Computed values

SnSi3 (space group Cm)
functional: WC
remark: doubtful: the gap is so narrow that the bands may be crossed or inverted
computed band gap: 0.07 eV

AsGa3P2(100) surface (space group #119), 5.8 Å thick
functional: DFT-PBE
computed band gap: 0.26 eV

CdHgS2(11-20) surface (space group #160), 8.3 Å thick
functional: HSE06@PBE
computed band gap: 1.99 eV

Li2BaMgAs2O8 (space group P-3)
functional: HSEsol
computed band gap: 5.68 eV

BrClK2(10-10) surface (space group #166), 6.4 Å thick
functional: HSE06@PBE
computed band gap: 4.68 eV

In3P2As (space group P3m1)
functional: r2SCAN+D3(BJ)
computed band gap: 0.61 eV

beta-gallium(II) selenide
functional: DFT (LDA)
computed band gap: 0.60 eV
measured: band gap 2.0 eV

WMoTe4, sheet
functional: LDA (VWN)
computed band gap: 1.04 eV

beta-diniobium nitride(10-10) surface (space group #162), 13.7 Å thick
functional: DFT (r2SCAN)
computed band gap: 0.00 eV
measured: bulk Nb2N (hexagonal, P63/mmc): band gap 0 eV (a metal, no gap)

CdMgO4Zn2 (space group #6)
functional: DFT-PBEsol
computed band gap: 0.77 eV

CoSn2 (space group I4/mcm), (101) surface, 4.2 Å film
functional: DFT-PBE
computed band gap: 0.00 eV

Ag3In (space group #164)
functional: rev-vdW-DF2
computed band gap: 0.00 eV

rhombohedral bismuth triselenide (space group #166), sheet, number of layers: 2
functional: HSE06@PBE
computed band gap: 0.84 eV
measured: Bi2Se3 (tetradymite-type, 6 quintuple layers, R-3m): optical gap 0.5 eV (few layers, film, 6 layers, optical absorption)

AsLi6Sb(10-10) surface (space group #166), 6.5 Å thick
functional: DFT (r2SCAN)
computed band gap: 0.80 eV

Cl8Li5MnNa (space group #71)
functional: hybrid DFT (HSE06)
computed band gap: 5.49 eV

GeO6Sc2Ti (space group #146)
functional: WC
computed band gap: 1.68 eV